crystal	space group	case	method	remark	result	measured
CaGaZr	P4/nmm, #129	-	PET-MAD-S 1.6 (machine-learned potential)	-	bulk modulus B0 52 GPa	-
Al₄O₈Sn	C2/m, #12	-	HSE06	-	theoretical Eg 5.46 eV	-
Ta2WNb2	I4mm	-	PBEsol	without LO-TO splitting	maximum zone-center phonon frequency (no LO-TO splitting) 217 1/cm	-
CaLa₂O₆Zr	R3, #146	keeping the SrLa₂ZrO₆ lattice	PBEsol	without LO-TO splitting	maximum zone-center phonon frequency (no LO-TO splitting) 593 1/cm	-
monoclinic hafnium oxide	P2₁/c, #14	biaxial ε∥ = +1%, (010) plane	PBEsol	-	average volume per atom 11.4 A^3/atom	unstrained HfO2 (P21/c): volume = 11.53 Å³/atom (diffraction)
AsBi₃Se₆	R3m, #160	ε_biax = +2% in the (0001) plane, all other strains zero	HISS	-	theoretical Eg 0.67 eV	-
RbS₄Sb₂Tl	C2, #5	-	r2SCAN	-	average volume per atom 31.0 A^3/atom	-
Ag3PS4	I-42m	-	HSE06	-	formation energy -0.27 eV atom⁻¹	-
Al₄Rh₃Ru	P4/mmm, #123	-	HSE06	-	average volume per atom 13.1 A^3/atom	-
L12 FePt3	Pm-3m	-0.8% biaxial strain in the (001) plane	r2SCAN	not the ground state; without LO-TO splitting	maximum zone-center phonon frequency (no LO-TO splitting) 192 1/cm	-
Ge₄HfMo	C2/m, #12	-	r2SCAN+SOC	-	average volume per atom 16.4 A^3/atom	-
AgMgPdY	F-43m, #216	-	OFR2	-	average volume per atom 19.5 A^3/atom	-
carbon dioxide	P4₂/mnm, #136	at a pressure of 6 GPa	r2SCAN+D3(BJ)	-	lowest q = 0 optical phonon frequency ν_opt (minus sign if imaginary) 159.6 1/cm	-
CsIO₆Pb	P312, #149	at a pressure of 20 GPa	r2SCAN	-	average volume per atom 14.2 A^3/atom	-
CdCl₆Sn	R-3, #148	-	HSE06	doubtful	direction-averaged hole mass mh (harmonic mean) 1.817 m_0	-
Se₄Sn₃Te₂	C2/m, #12	-	HSE06+D3(BJ)	doubtful: it includes the strain energy of another functional's geometry	formation energy -0.23 eV atom⁻¹	-